Simulation summary

S$_4$SeTeZn$_6$ [P3m1] by r2SCAN => lattice parameter a 3.929 angstrom, lattice constant c 19.30 angstrom, calculated density 4.681 g/cm³, mean NN distance 2.364 angstrom
AuCuGe$_2$La$_2$Zn$_4$ [Amm2] by r2SCAN => average volume per atom 19.5 Å3/atom
Ge$_2$PdPt$_7$ [Cm] by r2SCAN => average volume per atom 16.1 Å3/atom
AlCuN [P4/nmm], pressurized to 12 GPa by CHGNet 0.3.0 (machine-learned potential) => average volume per atom 9.4 Å3/atom
Ba$_3$MgO$_4$ [Pm-3m] by mTASK => hole conductivity effective mass (directional harmonic mean) 0.839 m_e
MgNaSb [P4/nmm] by BEEF-vdW => average volume per atom 27.9 Å3/atom [experiment: volume 27.57 Å³/atom (diffraction)]
Ti2AlC MAX phase [P63/mmc] by rev-vdW-DF2 => near-Fermi-level density of states (DOS, window half-width ≈ 0.2 eV) 0.355 states/eV per atom
TaW2 [Cmmm] by WC => theoretical E$_{gap}$ 0.00 eV
MgZnO2 [Pmn21], +0.8% biaxial strain in the (001) plane by rigid-ion Morse (force field) => average volume per atom 12.4 Å3/atom
Ca$_4$In [I4/m] by PBEsol => average volume per atom 35.3 Å3/atom
Cl$_6$Cs$_2$InLi [P-3m1] by r2SCAN => theoretical E$_{gap}$ 4.24 eV
As$_4$BeGe$_2$Mg [I-4] by PET-OMAD-S (machine-learned potential) => second-order elastic constant C$_{44}$ 39.86 GPa, Hill-averaged Poisson ratio 0.286, polycrystalline longitudinal sound velocity 4.769 km/s, polycrystalline shear wave velocity 2.611 km/s, Debye temperature from elastic wave velocities 309.0 K
PV [I4$_1$md] by PBEsol+DMFT => maximum long-time d-shell magnetic moment in the paramagnetic phase 0.082 μ_B, largest unscreened (instantaneous) d-shell local moment 1.833 μ_B, quasiparticle mass renormalisation 1.198
Al$_5$CuY [P4/mmm] by SevenNet-l3i5 (machine-learned potential) => frequency of the lowest Γ-point optical mode (negative values denote imaginary frequencies) 104.9 cm⁻¹
AsBiLa$_4$PSb [P2/m] by HSE06 => bulk modulus 63 GPa
CdMg$_5$S$_2$Se$_2$Te$_2$ [P1] by PET-OMAD-S (machine-learned potential) => ΔH$_f$ -1.03 eV atom⁻¹